crystal & symmetry & system & method & remark & result & observed \\
\hline
AlAs & P63mc & on the lattice of AlP & HSE06@PBE & - & theoretical E$_{g}$^dir 2.899 eV & unstrained AlAs (zincblende, F-43m): smallest direct gap = 3.02 eV (300 K, earlier measurement quoted from literature) \\
platinum silicide & F-43m & - & rVV10 & - & density of electronic states g(E) within roughly 0.2 eV on either side of the Fermi level 0.422 states/eV per atom; average v$_{F}$ 9.270 10⁵ m/s; total-energy difference E − E_Pnma 162.7 meV/atom & - \\
SrSiS$_{2}$F$_{2}$ & Pmn2$_{1}$ & - & HSE06@PBE & - & theoretical E$_{g}$^dir 3.869 eV & - \\
Sn$_{2}$Sc$_{2}$O$_{7}$ & Fd-3m & external pressure of 3 GPa & PET-OMat-S (machine-learned potential) & - & volume 11.9 Å³/atom & - \\
B1 thallium chloride & - & - & vdW-DF-C09 & - & volume 31.9 Å³/atom & TlCl (Pm-3m): volume = 29.68 Å³/atom (diffraction) \\
NiCu$_{2}$PtSi$_{4}$ & Pm & - & DFT-PBEsol & - & density of electronic states g(E) within roughly 0.2 eV on either side of the Fermi level 0.343 states/eV per atom & - \\
ZrCu & Cm & +2% equibiaxial strain in (100) & DFT-PBE & - & density of electronic states g(E) within roughly 0.2 eV on either side of the Fermi level 1.049 states/eV per atom & - \\
Ta2NbSi6 & C222 & +1.2% uniaxial strain along [010] & DFT-PBEsol & - & a-axis lattice constant 4.758 Å; b 8.363 Å; c-axis lattice parameter 6.554 Å; theoretical density 7.938 g/cc; nearest-neighbor distance averaged over all atoms 2.569 Å; minimum distance from Ta to its nearest neighbors 2.605 Å & - \\
NbTiGe$_{2}$ & Cmmm & - & revPBE & doubtful: it includes the strain energy of another functional's geometry & formation energy per atom -0.28 eV atom⁻¹ & - \\
TiCuW2 & R3m & on the lattice of TiCuAl2 & DFT-PBEsol & - & (ρλ)_c 20.86 10⁻¹⁶ Ω m² & - \\
Bi2Se & P-3m1 & +1.2% biaxial strain in the (10-10) plane & DFT-PBEsol & - & c-axis lattice parameter 24.27 Å; theoretical density 9.058 g/cc; nearest-neighbor distance averaged over all atoms 3.011 Å; minimum distance from Se to its nearest neighbors 2.923 Å; longest Se bond length in the first coordination shell 3.250 Å; lattice strain Δd/d$_{0}$ of the (10-10) planes -1.365 % & - \\
In$_{3}$P$_{2}$As & I-4m2 & - & DFT-PBE & - & lowest Γ-point phonon frequency excluding acoustic modes (imaginary reported as negative) 54.08 cm⁻¹ & - \\